Zr3Si5C8 (P-4), (100)-plane biaxial strain: +1.5%, cell clamped out of plane
functional: DFT (LDA)
mean electron mass: 0.46 m_e

MoWS4, 2D slab
functional: GFN1-xTB (tight binding)
mean electron mass: 0.49 m_e

trigonal BaSi2 (P-3m1), (0001)-plane biaxial strain: -4.5%, cell clamped out of plane
functional: DFT-PBE
lowest optical phonon at the zone centre (negative if imaginary): 147.3 cm⁻¹

NbScBa2O6 (P4/mmm), (001) biaxial strain, ε = -3%
functional: DFT-r2SCAN
remark: doubtful
hole mass (harmonic mean over directions): 1.597 m_e

Mo3HfS8 (P-6m2)
functional: PBE+D3(BJ)
calculated band gap: 0.0 eV

Al3NP2 (P3m1)
functional: DFT (LDA)
shear modulus (Hill average): 53.01 GPa
Young's modulus (Hill average): 136.1 GPa
elastic constant C11: 173.7 GPa
elastic constant C12: 65.25 GPa
elastic constant C13: 57.56 GPa
elastic constant C33: 240.7 GPa

Nb3WO8 (Cmmm), +0.75% biaxial strain in the (100) plane
functional: CHGNet 0.3.0 (machine-learned potential)
remark: doubtful: it relaxed to a cell whose proportions differ from the given one's by over 8%
energy relative to the unstrained cell: 1.413 meV/atom
mean in-plane stress, positive in tension: 2.325 GPa

MoFePbO5 (P-1)
functional: DFT-r2SCAN
net moment: 0.5 μB/atom

Ag4BN2Cl (P4/mmm)
functional: DFT-PBEsol
lattice constant a: 4.401 Å
lattice constant c: 6.395 Å
density: 6.781 g/cm³
mean distance to the nearest neighbour: 1.992 Å

L12 Ir3Nb, under an applied pressure of 7.5 GPa
functional: DFT-r2SCAN
elastic constant C44: 279.4 GPa
Poisson's ratio (Hill average): 0.245
longitudinal speed of sound in a polycrystal: 5.994 km/s
transverse speed of sound in a polycrystal: 3.483 km/s
elastic Debye temperature: 470.1 K

FeHgBaAs2 (F222)
functional: DFT-PBE
calculated band gap: 0.0 eV

Nb4TaN5 (Cm), -3% [001] uniaxial strain
functional: DFT-r2SCAN
lattice constant a: 7.742 Å
lattice constant b: 2.971 Å
lattice constant c: 9.736 Å
density: 9.687 g/cm³
mean distance to the nearest neighbour: 2.172 Å
shortest distance from N to its first shell of neighbours: 2.160 Å

gaspéite (NiCO3)
functional: DFT-PBEsol
calculated band gap: 1.5 eV

rock-salt AgCl (Fm-3m), -1.5% biaxial strain in the (110) plane
functional: DFT-PBE
static permittivity: 15
experimental value: unstrained AgCl (Fm-3m): static permittivity 11.2 (298 K, at 1 MHz)

FeCoO4, sheet
functional: DFT-PBE
density of states within about 0.2 eV of the Fermi level: 0.557 states/eV per atom
spin polarisation near the Fermi level: -92.05 %
largest spin moment on one atom: 1.957 μB

Zn2SO4 (P2/c)
functional: PBE0@PBE
calculated smallest direct gap: 4.985 eV

ZnAuNiPd (F-43m)
functional: PET-OMat-S (machine-learned potential)
lowest optical phonon at the zone centre (negative if imaginary): 113.9 cm⁻¹

Ca2TiSiO6 (P4/mmm)
functional: rigid-ion Morse (force field)
remark: without LO-TO splitting
top optical phonon: 862 cm-1

orthorhombic Cu2GeSe3 (Imm2), (001) biaxial strain, ε = +0.5%
functional: DFT (LDA)
density of states within about 0.2 eV of the Fermi level: 0.168 states/eV per atom
energy relative to the unstrained cell: 0.223 meV/atom
mean in-plane stress, positive in tension: 0.332 GPa

RuNiCu2 (Pmm2)
functional: MACE-MPA-0 (machine-learned potential)
lowest optical phonon at the zone centre (negative if imaginary): 101.9 cm⁻¹

Al3Mg (Cmmm), (001) biaxial strain, ε = -3%
functional: MACE-MPA-0 (machine-learned potential)
remark: without LO-TO splitting
top optical phonon: 330 cm-1

orthorhombic perovskite TiBaO3
functional: rigid-ion Morse (force field)
remark: doubtful; without LO-TO splitting
top optical phonon: 645 cm-1
experimental value: highest zone-centre phonon 532 cm⁻¹ (Raman scattering)

YAlO3 (P3m1)
functional: PET-OMat-S (machine-learned potential)
volume: 13 Å³/atom
experimental value: YAlO3 (P63/mmc): volume 12.34 Å³/atom (diffraction)

MgAg2Cd (Fm-3m)
functional: MACE-MPA-0 (machine-learned potential)
volume: 19 Å³/atom
experimental value: volume 18.29 Å³/atom (diffraction)

hexagonal close-packed Ti
functional: DFT-PBE
volume: 17 Å³/atom
experimental value: volume 17.66 Å³/atom (diffraction)

SbTaS4 (P-6m2)
functional: DFT-HSE06
calculated band gap: 0.0 eV

SbGaSe2Te (C2/m), (100) biaxial strain, ε = +1%
functional: r2SCAN+D3(BJ)
longest distance from Se to its first shell of neighbours: 2.807 Å
strain normal to the (100) plane: -1.096 %

BaNiOSe (Cmcm), -0.5% uniaxial strain along [100]
functional: DFT-PBE
volume: 20 Å³/atom

AlSc3N4 (R-3m)
functional: DFT-r2SCAN
energy of formation: -1.9 eV/atom

Cd5MgS6 (P3m1)
functional: DFT-r2SCAN
lowest optical phonon at the zone centre (negative if imaginary): 27.01 cm⁻¹

FeCu2F5 (C2/c)
functional: PBE+U
largest spin moment on one atom: 3.790 μB

Li3NaH8N4 (C2), under an applied pressure of 4.5 GPa
functional: DFT-PBEsol
mean electron mass: 0.52 m_e